δ-molybdenum mononitride (P63mc) by PBEsol → lattice parameter along the a axis 5.684 Å, c lattice constant 5.620 Å [expt.: a = 5.725, c = 5.608 Å (hexagonal, superstructure cell with doubled axes)]
trigonal Mo2S2SeTe (P3m1), Br-on-Se substitution (Br_{Se}), 1 in every 4 substituted by r2SCAN+D3(BJ) → lattice parameter along the a axis 3.300 Å, c lattice constant 12.97 Å, mean distance between the dopant and its 3 nearest neighbours 2.660 Å, change in cell volume per atom 0.744 %
trigonal selenium (P3221), ε_biaxial = +1.6%, strain plane (0001) by PBEsol → lattice parameter along the a axis 4.123 Å, c lattice constant 5.068 Å [expt.: unstrained Se (gray, hexagonal, P3121): a = 4.364, c = 4.959 Å]
orthorhombic AlSc2N3 (Cmc21) by PBEsol → lattice parameter along the a axis 10.65 Å, unit-cell parameter b 6.136 Å, c lattice constant 4.453 Å, ρ 3.628 g/cm³, average nearest-neighbor distance 1.964 Å, separation of the closest pair of atoms 1.883 Å
wurtzite zinc sulfide (P63mc) by PBEsol → lattice parameter along the a axis 3.783 Å, c lattice constant 6.211 Å, ρ 4.203 g/cm³, average nearest-neighbor distance 2.320 Å, average distance between Zn and its 4 nearest neighbours 2.321 Å [expt.: a = 3.82, c = 6.26 Å (wurtzite 2H, synthetic), density = 4.09 g/cm³ (wurtzite 2H, X-ray density)]
tetragonal CoRuMoTi3 (P4mm), Ta-on-Ti substitution (Ta_{Ti}) (next to 4 Mo and 4 Ru), doped with 16.7% tantalum and biaxially strained by +0.5% in the (001) plane by PBE → lattice parameter along the a axis 3.093 Å, c lattice constant 9.246 Å, mean distance between the dopant and its 8 nearest neighbours 2.724 Å, change in cell volume per atom 0.553 %
orthorhombic Al3InAs4 (Amm2) by PBEsol → lattice parameter along the a axis 4.087 Å, unit-cell parameter b 8.177 Å, c lattice constant 11.56 Å, ρ 4.260 g/cm³, average nearest-neighbor distance 2.477 Å, average distance between In and its 4 nearest neighbours 2.592 Å
Mo3ReS8 (Pmm2), Cl substituting for S (site 4 of 4), 12.5% Cl by PBE+D3(BJ) → lattice parameter along the a axis 3.133 Å, unit-cell parameter b 12.20 Å, c lattice constant 5.423 Å, mean distance between the dopant and its 3 nearest neighbours 2.536 Å, change in cell volume per atom 0.716 %
Al2NP (P3m1), Si substituting for P, 1 in 9 by PBEsol → lattice parameter along the a axis 3.429 Å, c lattice constant 5.869 Å, mean distance between the dopant and its 4 nearest neighbours 2.349 Å, change in cell volume per atom -0.015 %
wurtzite indium antimonide by r2SCAN → lattice parameter along the a axis 4.624 Å, c lattice constant 7.611 Å, ρ 5.574 g/cm³, average nearest-neighbor distance 2.837 Å, separation of the closest pair of atoms 2.837 Å [expt.: InSb (P63mc): a = 4.571, c = 7.522 Å (nanostructure, X-ray diffraction); InSb (zincblende, F-43m): density = 5.774 g/cm³ (300 K)]
Pt2GeCO2 (Pc) by PBEsol → lattice parameter along the a axis 5.271 Å, unit-cell parameter b 5.412 Å, c lattice constant 5.303 Å
BiSbSeTe2, Sn-on-Bi substitution (Sn_{Bi}) in a sheet, 1 in every 4 substituted by PBEsol → lattice parameter along the a axis 4.195 Å, unit-cell parameter b 7.287 Å, height difference Δz between the highest and lowest atoms 7.095 Å, mean distance between the dopant and its 6 nearest neighbours 2.967 Å, per-atom area change ΔA/A0 -0.531 %
monoclinic Al5GaN6 (Cm), Sn-on-Al substitution (Sn_{Al}) (site 5 of 5), doped with 6.67% tin by LDA → lattice parameter along the a axis 11.46 Å, unit-cell parameter b 3.124 Å, c lattice constant 7.441 Å, mean distance between the dopant and its 4 nearest neighbours 2.134 Å, change in cell volume per atom 2.979 %
scheelite-type PbWO4 (I41/a) by LDA → lattice parameter along the a axis 5.401 Å, c lattice constant 11.63 Å, ρ 8.909 g/cm³, average nearest-neighbor distance 1.917 Å, separation of the closest pair of atoms 1.792 Å [expt.: a = 5.46, c = 12.002 Å (1 K, diffraction), density = 8.28 g/cm³ (tetragonal)]
rocksalt yttrium nitride (Fm-3m) by PBE → lattice parameter along the a axis 4.905 Å, ρ 5.794 g/cm³, average nearest-neighbor distance 2.452 Å, separation of the closest pair of atoms 2.452 Å [expt.: a = 4.877 Å (NaCl type, 296 K), density = 5.9 g/cm³ (cubic, theoretical density)]
CsO (Immm) by r2SCAN → lattice parameter along the a axis 4.331 Å, unit-cell parameter b 6.460 Å, c lattice constant 7.558 Å, ρ 4.678 g/cm³, average nearest-neighbor distance 2.232 Å, separation of the closest pair of atoms 1.511 Å [expt.: a = 4.322, b = 6.43, c = 7.517 Å (diffraction, on the paper's own axes), density = 4.7 g/cm³ (orthorhombic)]
NbPdSi (Pnma), Ni substituting for Pd, 12.5% Ni by PBEsol → lattice parameter along the a axis 6.376 Å, unit-cell parameter b 3.736 Å, c lattice constant 7.366 Å, mean distance between the dopant and its 4 nearest neighbours 2.352 Å, change in cell volume per atom -1.282 %
tetragonal indium monotelluride (I4/mcm), Al-on-In substitution (Al_{In}) (4-fold site), doped with 6.25% aluminum by r2SCAN → lattice parameter along the a axis 8.608 Å, c lattice constant 7.161 Å, mean distance between the dopant and its 4 nearest neighbours 2.660 Å, change in cell volume per atom -0.535 %
orthorhombic HgCdSTe (Pmm2), Au-on-Cd substitution (Au_{Cd}), doped with 12.5% gold and biaxially strained by +2% in the (001) plane (tetragonal {001}) by PBE → lattice parameter along the a axis 4.550 Å, unit-cell parameter b 4.560 Å, c lattice constant 6.062 Å, mean distance between the dopant and its 4 nearest neighbours 2.637 Å, change in cell volume per atom -0.776 %
Sn2Ge5Si (P3m1), In substituting for Sn (next to 1 Ge and 3 Si), 25% In by r2SCAN → lattice parameter along the a axis 4.117 Å, c lattice constant 13.80 Å, mean distance between the dopant and its 4 nearest neighbours 2.604 Å, change in cell volume per atom -0.366 %
InGaAs2 (P3m1), Se substituting for As (next to 1 Ga and 3 In), 1 in 18 by PBE → lattice parameter along the a axis 4.235 Å, c lattice constant 6.934 Å, mean distance between the dopant and its 4 nearest neighbours 2.707 Å, change in cell volume per atom 0.753 %
CdAl2SO3 (R-3m), Ag substituting for Cd, 1 in 4 by r2SCAN → lattice parameter along the a axis 6.280 Å, c lattice constant 15.11 Å, mean distance between the dopant and its 4 nearest neighbours 2.225 Å, change in cell volume per atom -0.518 %
layered perovskite MgRb2F4 by PBEsol → lattice parameter along the a axis 4.054 Å, c lattice constant 13.73 Å [expt.: a = 4.055, c = 13.79 Å (K2NiF4 type)]
TiW3C2N2 (P3m1) by PBEsol → lattice parameter along the a axis 2.884 Å, c lattice constant 11.23 Å
hP12-tungsten diboride (P63/mmc) by r2SCAN → lattice parameter along the a axis 3.012 Å, c lattice constant 13.98 Å [expt.: a = 2.986, c = 13.887 Å (polycrystal, Guinier X-ray powder diffraction)]
WGeSi (Cm), Sb substituting for Ge (site 3 of 5), 6.67% Sb by r2SCAN → lattice parameter along the a axis 8.024 Å, unit-cell parameter b 4.643 Å, c lattice constant 12.27 Å, mean distance between the dopant and its 10 nearest neighbours 2.736 Å, change in cell volume per atom 1.236 %
Na2InAl (I-4m2) by PBEsol → lattice parameter along the a axis 5.033 Å, c lattice constant 7.061 Å, ρ 3.487 g/cm³, average nearest-neighbor distance 3.074 Å, average distance between Na and its 8 nearest neighbours 3.074 Å
trigonal YLuO3 (P3m1), Ba-on-Lu substitution (Ba_{Lu}), doped at 1 in 6, biaxially strained by +1% in the (0001) plane by PBEsol → lattice parameter along the a axis 3.619 Å, c lattice constant 5.845 Å, mean distance between the dopant and its 4 nearest neighbours 2.523 Å, change in cell volume per atom 3.406 %
tetragonal GaIn2PAs2 (I-4m2) by PBE → lattice parameter along the a axis 4.212 Å, c lattice constant 17.98 Å, ρ 5.000 g/cm³, average nearest-neighbor distance 2.551 Å, average distance between P and its 4 nearest neighbours 2.583 Å
trigonal Ga8Se5S3 (P3m1) by r2SCAN+D3(BJ) → lattice parameter along the a axis 3.690 Å, c lattice constant 31.81 Å
Hf3CN2 (C2/m) by r2SCAN → lattice parameter along the a axis 5.584 Å, unit-cell parameter b 9.701 Å, c lattice constant 3.230 Å
trigonal PtSeS (P3m1) by r2SCAN+D3(BJ) → lattice parameter along the a axis 3.635 Å, c lattice constant 15.59 Å